Na3HTe (space group Pm-3m, cubic) was studied in DFT-HSE06, where its calculated direct band gap equals 3.74 eV.
Within DFT-HSE06, ThGe4S6 (space group P-1, triclinic) is found to have a calculated direct band gap of 2.23 eV.
PbSb3OSe3SF (space group C2/m) was studied in HSE06+D3, where its calculated direct band gap equals 1.41 eV and its density equals 6.46 g/cm³.
Within DFT-HSE06, Pb2BiMgTiNbO9 (space group P3c1) is found to have a calculated direct band gap of 4.14 eV, a calculated E_g (with SOC) of 3.82 eV, a density of 7.90 g/cm³ and a decomposition energy ΔE_d (compound minus competing phases) of 30 meV per atom.
Within r²SCAN+rVV10, Mg3Sb2 (space group R-3c, rhombohedral) is found to have a calculated direct band gap of 0.29 eV.
Measurements on TiO2 (anatase, I41/amd) find a smallest direct gap of 3.98 eV (experiment quoted from earlier work). TiO2 (space group C2/m, monoclinic) was studied in DFT-HSE06, where its calculated direct band gap equals 4.66 eV.
BeSiB2P4 (space group I-4) was studied in DFT-r2SCAN, where its calculated direct band gap equals 1.24 eV.
Within DFT-HSE06, KNaSb2Se2S2 (space group P1, triclinic) is found to have a calculated direct band gap of 1.54 eV and a calculated E_g (with SOC) of 1.49 eV.
Sc2O2S (space group P-3m1, trigonal) was studied in DFT-HSE06, where its calculated direct band gap equals 3.92 eV, its density equals 3.80 g/cm³ and its decomposition energy ΔE_d (compound minus competing phases) equals 8 meV per atom.
Within r²SCAN+rVV10, zircon-type ScPO4 (space group I41/amd) is found to have a calculated direct band gap of 5.49 eV.
Within r²SCAN+U, Er3Ni2Sb3O14 (space group C2, monoclinic) (remark: 4f levels left out) is found to have a calculated direct band gap of 2.69 eV.
SrB2O4 (space group Pbcn) was studied in DFT-HSE06, where its calculated direct band gap equals 7.04 eV.
LiMgAlO3 (space group Imm2, orthorhombic) was studied in DFT-HSE06, where its calculated direct band gap equals 7.04 eV.
KBaHfTaO6 (space group F-43m) was studied in DFT-r2SCAN, where its calculated direct band gap equals 3.37 eV.
Within DFT-HSE06, Hg2CdZnSeS3 (space group P21, monoclinic) is found to have a calculated direct band gap of 1.10 eV.
Within DFT-HSE06, HgSb2 (space group Pna21, orthorhombic) is found to have a calculated direct band gap of 0.57 eV.